We ran r2SCAN+rVV10 on NaLi3Zn2I8 (space group R-3m) and found that its average volume per atom is 31.4 Å^3/atom.

We ran HSE on Rb2Cd(SeO3)2 (space group R-3m) and found that its electronic dielectric constant is 2.88, its lowest optical phonon frequency at Γ is 63 cm-1 and its max. Gamma-point phonon frequency (incl. LO/TO splitting) is 841 cm-1.

We ran GGA-PBE on Li₂Zn₃Si (space group P6₃/mmc) and found that its formation energy from the elements is -0.16 eV per atom.

When TiCuZn₂ (space group P4/mmm) is calculated with r2SCAN+rVV10, the largest site-resolved magnetic moment is 1.15 Bohr magnetons, the spontaneous magnetization is 0.00 T, the magnitude of the spin polarisation P at the Fermi energy is 0.0 % and the FM stabilisation energy against the most favourable competing order is -125.1 meV per magnetic atom.

We ran HSE on o-HoMnO₃ (remark: 4f levels left out) and found that its calculated E_gap is 2.69 eV. When HoMnO3 (P63cm) is measured, the optical gap is 1.35 eV (powder, absorption edge).

We ran LDA, of the electrons alone on RbBiTi₂O₆ (space group Imm2) and found that its index of refraction is 2.508 and its birefringence magnitude is 0.292.

When BaPd (space group Cmcm) is calculated with isotropic Eliashberg theory in PBEsol, the isotropic Migdal–Eliashberg critical temperature is 0.0 K.

When LiBeGe (space group F4̄3m) is calculated with isotropic Eliashberg theory in PBEsol, the isotropic Migdal–Eliashberg critical temperature is 2.9 K.

We ran HSE on RbHgAuSe2 (space group Pccm) and found that its calculated E_gap is 2.24 eV.

We ran DD-RSH-CAM with spin-orbit coupling on CsTl₇(TeO₃)₄ (space group P1) and found that its calculated lowest direct band-to-band transition energy minus band gap in DD-RSH-CAM is 0.03 eV.

When Cd₂SeBr₂ (space group P3̄m1) is calculated with HSE06+D3, the magnetic moment per atom is 0.00 μB/atom.

We ran HSE on PbI₂ (space group P4/nmm) and found that its calculated E_gap is 2.33 eV. In the lab, PbI2 (P-3m1) shows a band gap of 2.32 eV (298 K, direct).

We ran r2SCAN+rVV10, for the best-conducting or the mean polarisation on TlPbTe2Cl2 (space group P4mm) and found that its lowest plasmon energy for the electric field along the most conductive direction or averaged over directions is 2.43 eV.

We ran r2SCAN+D4 on NbI₃ (space group P6₃/mcm) and found that its D_calc is 5.23 g/cm^3 and its energy relative to competing phases is 33 meV/atom.

When CaC2-type YC₂ is calculated with r2SCAN+rVV10, the avg. imaginary dielectric constant from band-to-band transitions (800–2500 nm) is 1.0, the mean absorption cross section per unit volume of a small sphere in water at wavelengths from 700 to 1350 nm is 1.2 μm² per μm³ and the mean absorption cross section per unit volume of a small sphere in water at wavelengths from 400 to 700 nm is 81.2 μm² per μm³.

We ran r²SCAN on NiPdSi (space group P6̄2m) and found that its average volume per atom is 12.4 Å^3/atom.